Simulation summary

compound	symmetry	system	functional	calculated Eg [eV]	expt.
A15 V3Pt	Pm-3n	-1.5% uniaxial strain along [110]	HSE06 hybrid DFT	0.00	unstrained V3Pt (Pm-3n): band gap = 0 eV (a metal, no gap)
ε-indium(II) selenide	-	uniaxial [11-20] strain of +0.5%	HSE06+D3	1.18	unstrained InSe (P-6m2): band gap = 1.31 eV (4 K, near-band-edge photoluminescence peak)